Computed values

r2SCAN meta-GGA run on Ti4VN5 (space group C2/m) finished: E_f = -1.8 eV atom⁻¹
the study of doping limits (r2SCAN+rVV10, against HSE06's band edges) run on GeS2 (space group P21/m) finished: CBM energy minus n-type Fermi-level pinning energy = -1.51 eV
HSE06 hybrid DFT run on CoLa2LiO6 (space group R-3, no. 148) finished: theoretical direct gap E_g^dir = 2.02 eV
r2SCAN+rVV10 run on RuC2O2I2 (space group P-1, no. 2) finished: shear modulus G = 6.5 GPa, Young modulus = 16.6 GPa
r2SCAN+rVV10 run on NbMoTe3I (space group Pmmn), (010) surface finished: surface energy per unit area = 0.2 J m-2
r2SCAN meta-GGA run on Ba2ZnB2O6 (space group C2/m, no. 12) finished: volume per atom = 13 Å³/atom [measured: Ba2ZnB2O6 (Pca21): volume 15.12 Å³/atom (diffraction)]
r2SCAN meta-GGA run on Os3CoY2Si4 (space group P42/nnm, no. 134) finished: volume per atom = 16 Å³/atom
r2SCAN+rVV10 run on Sn2AlTi9CsSb4 (space group P-6m2, no. 187) finished: shear modulus G = 17 GPa, Young modulus = 44 GPa
r2SCAN meta-GGA run on AgMg8Cd7Te16 (space group Pm), (010) surface finished: surface energy per unit area = 0.3 J m-2
r2SCAN meta-GGA run on Re2Mn4Fe8Si4Bi5 (space group Cmmm, no. 65) finished: maximum local moment m_max = 3.41 μB, spontaneous magnetization = 1.10 T, abs(P(E_F)) = 30 %, energy of the lowest non-ferromagnetic order relative to the ferromagnetic state = 30 meV per magnetic atom
the study of doping limits (r2SCAN, against HSE06's band edges) run on ordered Mg0.5Zn0.5O (space group I41/amd, no. 141) finished: p-type doping limit relative to the valence band maximum = 0.02 eV, CBM energy minus n-type Fermi-level pinning energy = 0.49 eV
HSE06 hybrid DFT run on PdCsSe (space group C2/m, no. 12) finished: theoretical energy gap = 0.0 eV
r2SCAN+rVV10 run on AlNaS2 (space group P-4m2, no. 115) finished: D_calc = 2.10 g/cm³, energy relative to competing phases = 77 meV atom⁻¹, E_coh = 4.10 eV atom⁻¹
HSE06+D3 run on ordered MgSe0.2S0.8 (space group R3m, no. 160) finished: theoretical energy gap = 3.5 eV
r2SCAN meta-GGA run on CsSc4S6 (space group C2/m) finished: E_f = -2.1 eV atom⁻¹
HSE06 hybrid DFT run on KSbTe2 (space group Fd-3m, no. 227) finished: theoretical direct gap E_g^dir = 1.45 eV, theoretical band-gap energy (incl. SOC) = 1.14 eV
r2SCAN+U+rVV10 run on TlNi2GeO7As (space group P31c, no. 159) finished: E_f = -1.4 eV atom⁻¹
r2SCAN meta-GGA run on SrNbO3 (space group P21/c) finished: ⟨γ⟩_Wulff = 0.67 J m-2, largest {hkl} Wulff area fraction = 33 %, flatness of the crystal's equilibrium form = 1.12, equilibrium crystal shape (ECS) elongation = 1.87, sphericity Ψ of the equilibrium particle shape = 0.85, formation energy E_f of 5 nm NPs = -2.857 eV atom⁻¹
r2SCAN meta-GGA run on Ga2C4H12Te2IBr (space group P1, no. 1) finished: E_f = -0.3 eV atom⁻¹
r2SCAN+U run on Cr2Ti2O7 (space group Pc) finished: maximum local moment m_max = 2.43 μB, spontaneous magnetization = 0.16 T, energy of the lowest non-ferromagnetic order relative to the ferromagnetic state = -21 meV per magnetic atom
the study of a defect in HSE06 (with r2SCAN's lattice and size correction) run on Pd3Rb2S4 (space group Fmmm, no. 69), H_i defect finished: donor ionisation energy E_C − E_D calculated with HSE06 = 0.84 eV, HSE06 defect acceptor level above the VBM = 2.03 eV, depth of the deepest CTL from the closest band edge (HSE06 hybrid functional) = 0.84 eV, HSE06 defect formation energy of interstitial hydrogen in the +1 charge state (Fermi level at the VBM, H2 gas reservoir) = 0.47 eV
r2SCAN meta-GGA run on In4Au4Ba (space group P42/nmc, no. 137) finished: average vacancy-set energy = 0.85 eV
r2SCAN meta-GGA run on Sr2SiO4 (010) surface (space group Pnma, no. 62) (remark: may be polar) finished: surface energy per unit area = 1.7 J m-2
r2SCAN+rVV10 run on ordered Ni3Ge0.5Si0.5 (space group P4/mmm, no. 123) (remark: the magnetic order is undecided) finished: maximum local moment m_max = 0.06 μB, spontaneous magnetization = 0.03 T, abs(P(E_F)) = 38 %
r2SCAN meta-GGA run on Ga7TcSi7O28P (space group P1, no. 1) finished: shear modulus G = 60 GPa, Young modulus = 152 GPa
r2SCAN meta-GGA run on CoScC2 (space group P4/nmm, no. 129) finished: shear modulus G = 115 GPa, Young modulus = 293 GPa
r2SCAN+rVV10 run on IrZnSr2O6 (space group I4/m, no. 87) finished: shear modulus G = 43 GPa, Young modulus = 118 GPa
r2SCAN meta-GGA run on RuRhNaO4 (space group Pnma, no. 62) finished: bulk modulus B = 172 GPa
HSE06 hybrid DFT run on BaZnBO3F (space group P-6, no. 174) finished: theoretical direct gap E_g^dir = 6.10 eV, theoretical band-gap energy (incl. SOC) = 5.46 eV [measured: optical gap 5.56 eV (UV cut-off)]
r2SCAN+rVV10 run on NbLiF6 (space group R-3, no. 148) finished: D_calc = 3.60 g/cm³, energy relative to competing phases = -81 meV atom⁻¹, E_coh = 5.12 eV atom⁻¹
r2SCAN meta-GGA run on Cu6AgO8 (space group Pmn21, no. 31) finished: D_calc = 5.81 g/cm³, energy relative to competing phases = 47 meV atom⁻¹, E_coh = 3.87 eV atom⁻¹, D(E_F) = 0.20 per eV per atom
r2SCAN meta-GGA run on RbMgBO3 (space group P21/c) finished: D_calc = 3.11 g/cm³, energy relative to competing phases = 29 meV atom⁻¹, E_coh = 5.44 eV atom⁻¹